Hf1 N5 V4 (I4/m, no. 87) was studied in PET-OMat-S (machine-learned potential), where its mean atomic volume equals 9.6 Å3/atom. Within GFN1-xTB (tight binding), Hf1 N6 Ti5 (C2/m, no. 12) (-0.8% (010) biaxial strain) is found to have a mean atomic volume of 9.2 Å3/atom. Cd2 S1 Se1 (P3m1, no. 156) (2 GPa) was studied in PBEsol, where its mean atomic volume equals 25.6 Å3/atom. CsCl-type CsF (Pm-3m) was studied in LDA, where its mean atomic volume equals 21.6 Å3/atom. Experiment gives CsF (Fm-3m) a volume of 27.11 Å³/atom (diffraction). Within rigid-ion Morse (force field), Ba2 O6 Ti1 Zr1 (P4/mmm, no. 123) (+3% uniaxial deformation along [001]) is found to have a mean atomic volume of 14.1 Å3/atom. Lu3InGaN5 (R3m) was studied in LDA, where its mean atomic volume equals 11.9 Å3/atom. Within TPSS, wurtzite InN (P63mc) is found to have a mean atomic volume of 16.0 Å3/atom. In experiments on it, the volume is 15.39 Å³/atom (diffraction). Ga3 Mn1 Pr1 (P4/mmm, no. 123) was studied in PBE, where its mean atomic volume equals 19.4 Å3/atom. Ca1 In1 (Pm-3m, no. 221) (-1% uniaxial deformation along [111]) was studied in PW91, where its mean atomic volume equals 29.0 Å3/atom. Within PBEsol, N2 Ti1 W1 (R-3m, no. 166) (4 GPa) is found to have a mean atomic volume of 9.5 Å3/atom. cubic CsSnCl3 (Pm-3m) was studied in r2SCAN, where its mean atomic volume equals 34.7 Å3/atom. As measured, it has a volume of 33.35 Å³/atom (diffraction). antifluorite lithium oxide was studied in PBE+D3(BJ), where its mean atomic volume equals 7.7 Å3/atom. Experiment gives it a volume of 8.23 Å³/atom (diffraction). Gd2 Ni1 P2 Pt1 (Pmc21, no. 26) was studied in PBE+U, where its mean atomic volume equals 18.6 Å3/atom. Within PBE, Ba2SnRuO6 (P4/mmm) is found to have a mean atomic volume of 14.1 Å3/atom. Cl6 Cs1 Ge1 Na1 (F-43m, no. 216) (+1.6% (110) biaxial strain) was studied in CHGNet 0.3.0 (machine-learned potential), where its mean atomic volume equals 31.8 Å3/atom. Within PET-OMAD-S (machine-learned potential), Al1 As5 In4 (Cm, no. 8) (+1.5% uniaxial deformation along [010]) is found to have a mean atomic volume of 27.2 Å3/atom.